LaY4Co4 (space group Immm, No. 71) | PBEsol | ρ_calc 6.43 g/cm3 | D(EF) 0.90 per eV per atom
dolomite-type SrSn(BO3)2 | r2SCAN | cell volume per atom 11.9 Å³/atom [observed: volume = 11.82 Å³/atom (diffraction)]
Cs3Mn2GeCl9 (space group R3m, No. 160) | r2SCAN+rVV10 | average electron effective mass 7.21 m_0
Hg2ZrF8 (space group I-42m, No. 121) | r2SCAN | net magnetization 0.00 μ_B/atom
TeO2 (space group P212121, No. 19) | r2SCAN+rVV10 | ρ_calc 5.84 g/cm3 | decomposition energy (negative if stable) 5 meV/atom | cohesive energy of the solid 3.85 eV per atom [observed: TeO2 (P41212): cohesive energy = 3.57 eV per atom (heats of formation); TeO2 (tetragonal, P41212): density = 5.99 g/cm³ (298 K, X-ray density)]
GaAsO4 (space group I-4, No. 82), wavelength: 1064 | at 1064 nm, r2SCAN carried to HSE06's gap by Miller's rule | effective nonlinear optical coefficient at 1064 nm maximized over phase-matching directions 0.00 pm/V | squared phase-matched non-linear coefficient over refractive index cubed at 1064 nm 0.00 pm²/V² | Kurtz–Perry effective NLO coefficient dKP at a fundamental wavelength of 1064 nm 1.20 pm/V | d_max at 1064 nm for E(2ω) ∥ E(ω) 1.64 pm/V
ordered Zr0.5Ti0.5Os (space group P4/mmm, No. 123) | r2SCAN | net magnetization 0.00 μ_B/atom
betaII-Li2ZnSiO4 | r2SCAN, of the electrons alone, at long wavelengths | refractive index 1.691 | linear birefringence 0.067
SrSnH6 (space group R-3m, No. 166), temperature: 600, doping: 21 | scattering in proportion to the density of states in r2SCAN with spin-orbit coupling | p-type Seebeck coefficient S (p = 10²¹ cm⁻³, T = 600 K, τ⁻¹ ∝ DOS) 116 μV/K
VRuP (space group Pnma, No. 62) | r2SCAN | net magnetization 0.00 μ_B/atom
CaGeP2S6 (space group P21) | r2SCAN+rVV10 | B0 29 GPa
Zr(CN2)2 (space group C2/c, No. 15) | r2SCAN+rVV10 | ρ_calc 2.69 g/cm3 | cohesive energy of the solid 6.38 eV per atom
CaPb3Te4 (space group Pm-3m) | PBEsol, quasi-harmonic to first order | orientationally averaged linear TEC α at T = 300 K (GGA-PBEsol) 16.6 ×10⁻⁶ K⁻¹ | PBEsol mean coefficient of linear thermal expansion (CLTE) between 300 and 1000 K 16.8 ×10⁻⁶ K⁻¹ | average Grüneisen parameter at 300 K (PBEsol) 1.77
Sr3Tl2Ge (space group Cmcm, No. 63) | r2SCAN+rVV10 | cell volume per atom 33.0 Å³/atom
BaPdSn3 (space group I4mm, No. 107) | isotropic Eliashberg theory in r2SCAN | isotropic Eliashberg Tc 0.0 K
Cd7Se6Cl2 (space group Pm) | r2SCAN+rVV10 | average electron effective mass 0.17 m_0
AcB6 (space group P6/mmm, No. 191) | r2SCAN, from the optical spectrum | free-carrier plasma frequency ωp 3.12 eV
Cs2Al[B(OH)4](OH)4 (space group P42/n, No. 86) | r2SCAN | ΔHf -1.70 eV per atom
SrZn4O5 (space group Amm2, No. 38) | DD-RSH-CAM with spin-orbit coupling | calculated Eg 4.46 eV
KBa3Bi4O12 (space group Pmm2, No. 25) | r2SCAN | ΔHf -1.83 eV per atom
KNbN2 (space group I-42d, No. 122) | the Bethe-Salpeter equation (on r2SCAN's bands) | lowest singlet exciton binding energy from the Bethe–Salpeter equation 0.314 eV | energy separation from S1 to the first bright excitonic state 0.000 meV | energy of the first non-dark singlet exciton relative to the lowest singlet 0.000 meV | total oscillator strength f_tot of the first bright exciton 3.61 per nm³ | first bright exciton's oscillator strength in its most strongly absorbed polarisation 5.4 per nm³ | E(S1) − E(T1) 55.9 meV
CuCd2InSe4 (space group I-42m, No. 121) | r2SCAN+rVV10 | ρ_calc 5.69 g/cm3 | decomposition energy (negative if stable) 8 meV/atom | cohesive energy of the solid 3.15 eV per atom
RbAsF6 (space group R-3, No. 148), start: r²SCAN | G₀W₀@r2SCAN | minimum direct G0W0 band gap (r2SCAN starting point) 11.33 eV | offset of the smallest direct gap above the band gap in G0W0 starting from r2SCAN 0.00 eV
sillenite Bi12TiO20 | an optimally tuned hybrid with spin-orbit coupling | calculated Eg 3.40 eV [observed: optical gap = 2.9 eV (sillenite, approximate absorption edge)]
La2InAlH12 (space group R-3, No. 148) | r2SCAN | ρ_calc 4.41 g/cm3 | decomposition energy (negative if stable) 72 meV/atom
Hg3In2Se6 (space group Cm) | r2SCAN with spin-orbit coupling | r2SCAN Rashba coefficient αR at the valence band maximum 0.36 eV Å | ΔE_valley (VBM, r2SCAN) 0.000 meV
Sn4P3S (space group Pm-3m) | PBEsol with the coupling to phonons | Sommerfeld coefficient 12.86 mJ/(mol K²)
KBeAs (space group P63/mmc, No. 194) | r2SCAN, of the electrons alone, at long wavelengths | linear birefringence 0.613 | refractive index 2.472
HfSnO4 (space group P21212, No. 18) | r2SCAN | ΔHf -2.80 eV per atom
Na2BeSbH (space group R3m, No. 160) | r2SCAN | net magnetization 0.00 μ_B/atom
Ni2GaAl2Si (space group P-4m2, No. 115) | r2SCAN | cell volume per atom 14.2 Å³/atom
RbInH4 (space group I41/a, No. 88) | r2SCAN+rVV10 | calculated minimum direct energy gap 4.71 eV